When ZnPSe2S (space group P-1, triclinic) is calculated with r2SCAN+rVV10, the E_form is -0.45 eV/atom.
When Be2Si2Bi3Sb (space group C2, monoclinic) is calculated with r2SCAN, the E_form is 0.23 eV/atom.
When K2MgBrClI2 (space group Immm, orthorhombic) is calculated with LDA, the lowest q = 0 optical phonon frequency ν_opt (minus sign if imaginary) is 37.99 cm-1, the average high-frequency dielectric constant is 3.418 and the zero-frequency electronic refractive index (directional average) is 1.849.
When TiZn2Sn (space group P4/mmm, tetragonal) is calculated with PET-OMAD-S (machine-learned potential), the E_form is -0.25 eV/atom.
We ran r2SCAN on KNa2SbS2Se2 (space group Fmm2) and found that its E_form is -0.99 eV/atom.
When germanium dioxide (space group Pbca, orthorhombic) (in the TiO2 lattice) is calculated with HSE06, the calculated bandgap is 2.82 eV. In the lab, unstrained GeO2 (rutile, P42/mnm) shows an optical gap of 5.35 eV (direct-allowed transition).
We ran RPA@r2SCAN on HgSiSe (space group Pmn21, orthorhombic) (remark: doubtful: it includes the strain energy of another functional's geometry) and found that its E_form is 0.09 eV/atom.
When GeSiS4 (space group I-4) is calculated with LDA, the calculated smallest direct gap is 2.431 eV.
When Hg2ZnSe3 (space group Cm, monoclinic) is calculated with HSE06, the mean atomic volume is 27.3 A^3/atom.
We ran r2SCAN on CdPbAs2 (space group I-42d, tetragonal) and found that its density ρ is 6.499 g/cm3, its average nearest-neighbor distance ⟨dNN⟩ is 2.675 Å, its a-axis length is 6.219 Å, its cell parameter along the c axis is 12.41 Å and its average distance from the Pb site to its 4 nearest neighbors is 2.723 Å.
We ran r2SCAN on mercury selenide (space group Pmmn, orthorhombic) and found that its mean atomic volume is 30.8 A^3/atom. Experimentally, HgSe (F-43m) has a volume of 27.98 Å³/atom (diffraction).
We ran MACE-MPA-0+D3(BJ) (machine-learned potential) on LaY3Ag4Te8 (space group P1, triclinic) and found that its incompressibility is 44 GPa.
We ran LAK on CrB-type vanadium monoboride (space group Cmcm, orthorhombic) (under uniaxial strain of -1.6% in the [010] direction) and found that its density of states N(E) averaged over approximately EF ± 0.2 eV is 0.283 states/eV per atom, its mean magnitude of the group velocity on the Fermi surface is 4.035 10⁵ m/s, its strain energy per atom is 5.145 meV per atom and its σ (uniaxial, tension positive) is -10.92 GPa.
We ran MACE-MPA-0 (machine-learned potential) on SrCaHgGe (space group I-4m2, tetragonal) and found that its Γ-point frequency of the computational cell's topmost phonon branch is 152.8 cm-1.
We ran PBEsol on CsZn4P3 (space group P4/mmm, tetragonal) (under uniaxial strain of -1.2% in the [001] direction) (remark: without LO-TO splitting) and found that its highest phonon wavenumber at q = 0 (without LO–TO splitting) is 313 cm-1.
We ran GFN1-xTB (tight binding) on ScGa6AlN8 (space group P-42m, tetragonal) and found that its single-crystal elastic constant C44 is 58.03 GPa, its Hill-averaged Poisson ratio is 0.299, its polycrystalline longitudinal elastic wave velocity vl is 5.731 km/s, its transverse wave speed cT in a polycrystalline solid is 3.070 km/s and its θD from the mean sound velocity is 441.0 K.
We ran PET-OMat-S (machine-learned potential) on Ba2PtAu (space group Amm2, orthorhombic) and found that its E_form is -0.73 eV/atom.
When AlNi2Cu3 (space group P6/mmm) is calculated with r2SCAN, the mean atomic volume is 12.5 A^3/atom.
When tungsten diarsenide (space group P6422, hexagonal) is calculated with r2SCAN, the E_form is 0.46 eV/atom.
When Sr2Mg3O5 (space group Immm, orthorhombic) (under uniaxial strain of +1.6% in the [001] direction) is calculated with HISS, the calculated bandgap is 4.19 eV.
We ran OFR2 on ScAgZnAl (space group F-43m, cubic) and found that its mean atomic volume is 16.6 A^3/atom.
When CaCdZn2S4 (space group Amm2) (+0.75% uniaxial strain along [100]) is calculated with r2SCANh, the calculated smallest direct gap is 2.812 eV.
When Ge5S3Se2 (space group Immm, orthorhombic) is calculated with PBEsol, the mean atomic volume is 20.0 A^3/atom.
When Ba2AuN (space group R-3m, rhombohedral) is calculated with LDA, the mean atomic volume is 26.1 A^3/atom.